compound	symmetry	system	experiment	method	remark	result
Ag3AuSe2	R-3c	-	Ag3AuSe2 (I4132): band gap 0.9 eV (powder, diffuse reflectance)	MS2	-	theoretical E_g^dir 0.655 eV
TiNbO4	I-4m2	+1% strain applied along the [001] axis	-	GGA-PBEsol	-	net spin moment 0.10 Bohr magnetons per atom
CsAlH4	F-43m	-	-	GGA-PBEsol	-	cell volume per atom 19.8 A^3/atom
Ba2H2Br3Cl	Pm	-	-	HSE06	doubtful: it includes the strain energy of another functional's geometry	excess enthalpy over a mechanical mixture of P2/m BaHBr2 and P2/m BaHCl2 6.711 meV/atom
Mn2BiSe	C2/m	-	-	PBEsol+DMFT	-	maximum PM-phase persistent d-shell moment 4.061 μB; max. d-shell μ_inst 4.133 μB
Cd2MgSeTe2	Imm2	-	-	r²SCAN	-	bulk elastic modulus 43 GPa
RbAuSeTe2	C2/c	-	-	TASK	-	theoretical E_g^dir 1.148 eV
Sc2InAlN4	P3m1	pressure: 4 GPa	-	LDA	doubtful: the cell's symmetry or starting geometry may have kept it from a lower structure	theoretical energy gap 1.84 eV
LaPtAl4Ge2	R-3m	constrained to the LaNiAl4Ge2 lattice	-	GGA-PBEsol	-	lowest zone-centre optic mode frequency (negative when imaginary) 66.13 cm^-1
SiS2F5	C2/m	-	-	r2SCAN+D3(BJ)	-	D_calc 2.740 g cm⁻³; nearest-neighbor distance averaged over all atoms 1.779 Å; lattice parameter b 3.391 Å; angle β between the conventional lattice vectors a and c 93.19 degrees; mean distance between the sulfur site and the 4 closest atoms 2.417 Å
Sr3BaS4	P4/mmm	-	-	r²SCAN	-	directionally averaged hole effective mass (harmonic mean) 0.580 m0
MgLaYAl	F-43m	-	-	LAK	-	cell volume per atom 27.8 A^3/atom
CaSiF6	R-3	-	-	r²SCAN	-	lowest zone-centre optic mode frequency (negative when imaginary) 92.74 cm^-1; average high-frequency dielectric constant 1.887; static refractive index n(0) averaged over directions 1.373; refractive index difference n_e − n_o 0.004
BaNiCuSi	P63mc	-	-	r²SCAN	-	resistivity ρ at 300 K 18.4 micro-ohm cm
BaAg2Sn2	I4/mmm	biaxially strained by +0.75% in the (100) plane	-	optB88-vdW	-	mean density of states in a window of roughly ±0.2 eV centred on E_F 0.387 states/eV per atom; energy relative to the unstrained structure 0.933 meV/atom; average of the two in-plane principal stresses (tension taken as positive) 0.650 GPa
PdAl2	Fm-3m	+3.6% biaxial strain parallel to (001), zero out-of-plane strain	-	HSE06	-	lowest zone-centre optic mode frequency (negative when imaginary) 200.9 cm^-1
InGa4P5	I-4m2	-	-	GGA-PBEsol	-	elastic modulus C13 58.80 GPa; elastic modulus C33 125.9 GPa; elastic modulus C44 59.69 GPa; Hill-averaged Poisson ratio 0.255; Vickers hardness (empirical model) 7.138 GPa; longitudinal sound velocity v_l (polycrystalline) 5.769 km s⁻¹
Pt4NiAu	P4/mmm	-	-	GGA-PBEsol	without LO-TO splitting	highest optical phonon frequency at Γ 246 cm^-1
Ba2AgCuAl6	R-3m	-	-	GGA-PBEsol	-	bulk elastic modulus 56 GPa
AlB2N3	P3m1	biaxially strained by +2% in the (11-20) plane	-	PBE0	-	theoretical E_g^dir 6.178 eV
MgTaIrZn	F-43m	-	-	r²SCAN	-	formation energy -0.37 eV/atom
WCo2Ni	P4/mmm	-	-	r²SCAN	-	lowest zone-centre optic mode frequency (negative when imaginary) 136.8 cm^-1
MgRu2ZnGa2	P-3m1	-	-	GGA-PBEsol	-	resistivity ρ at 300 K 24.8 micro-ohm cm
CuInGeS4	I-4	+3% biaxial strain parallel to (100), zero out-of-plane strain	-	DD-RSH-CAM	-	theoretical E_g^dir 2.767 eV